Calculated properties

1. (11-20)-oriented Si5CGe4 surface (R3m), film thickness 5.6 Å: r2SCAN calculated band gap Eg 0.00 eV
2. HfSSe (P21/m), 2D slab, layer count 2: rev-vdW-DF2 calculated band gap Eg 0.85 eV
3. Cd2SeTe (P3m1), (11-20) surface, 8.9 Å film: HSE06@PBE calculated band gap Eg 2.24 eV
4. ordered AlTe0.5Se0.5 (R3m), 2D slab, layer count 2: HSE06@PBE calculated band gap Eg 1.98 eV
5. HfSe2, 2D slab: HSE03 calculated band gap Eg 1.14 eV
6. ordered AlAs0.5P0.5 (P-4m2): PBEsol calculated band gap Eg 1.14 eV
7. ordered Ga0.75Al0.25N (Pm): HSE06@PBE calculated band gap Eg 3.73 eV [experimental value: Ga0.75Al0.25N (alloy, amorphous): optical gap = 4.1 eV (film, from transmission cutoff near 300 nm, UV-visible transmission)]
8. (11-20)-oriented ordered Si0.5Ge0.5 surface (R-3m), 7.9 Å thick hydrogen-passivated film: HSE06 calculated band gap Eg 1.80 eV [experimental value: Si0.5Ge0.5 (alloy, amorphous): optical gap = 1.45 eV (film, hydrogenated a-Si,Ge:H, about 50 at.% Ge, glow discharge, Tauc plot)]
9. Mg4Ca2AsN3 (Cm): PBE (remark: doubtful: the gap is so narrow that the bands may be crossed or inverted) calculated band gap Eg 0.04 eV
10. W3S4Se2 (Cm), 2D slab, 1-layer slab: HSE06@PBE calculated band gap Eg 2.40 eV
11. MgCd3Se2Te2 (P3m1): GLLB-SC calculated band gap Eg 1.11 eV
12. (101)-oriented Fe2SrAs2 surface (I4/mmm), film thickness 3.8 Å: r2SCAN (remark: doubtful) calculated band gap Eg 0.31 eV
13. (010)-oriented Al3Ga2InN6 surface (Cm), film thickness 9.6 Å: PBEsol calculated band gap Eg 2.10 eV
14. RbAuI3 (C2/m): SCAN calculated band gap Eg 0.89 eV [experimental value: band gap = 1.11 eV (distorted double perovskite, monoclinic, powder absorption spectroscopy)]
15. ordered AgI0.5Br0.5 (P4/mmm): r2SCAN calculated band gap Eg 1.02 eV
16. (010)-oriented Al5ScN6 surface (C2/m), film thickness 13.2 Å: vdW-DF-cx calculated band gap Eg 0.96 eV
17. (100)-oriented TaYO4 surface (I-4m2), film thickness 6.0 Å: HSE06 calculated band gap Eg 3.05 eV [experimental value: bulk TaYO4 (phase not stated): optical gap = 5.2 eV (luminescence excitation spectrum)]
18. Bi3Mg2SbO12 (Cmm2): HSE03 calculated band gap Eg 1.07 eV
19. ZnInAlO4 (R3m), (11-20) surface, 4.9 Å film: HSE03 calculated band gap Eg 2.41 eV
20. Mo3WS5Se3 (Pm): GW (G₀W₀@PBE) calculated band gap Eg 1.26 eV
21. beta-Si3N4 (P63/m): PBE+D3 calculated band gap Eg 4.27 eV [experimental value: Si3N4 (amorphous): band gap = 5.0 eV (stoichiometric)]
22. ZrTi3CrN5 (I4mm): HSE06 calculated band gap Eg 0.00 eV
23. (110)-oriented BaSi2 surface (I41/amd), film thickness 6.6 Å: r2SCAN+rVV10 calculated band gap Eg 0.00 eV [experimental value: bulk BaSi2 (orthorhombic BaSi2 type, Pnma): band gap = 1.3 eV (300 K, indirect)]
24. (010)-oriented ordered W0.75Mo0.25Si2 surface (Immm), film thickness 11.8 Å: PBEsol calculated band gap Eg 0.00 eV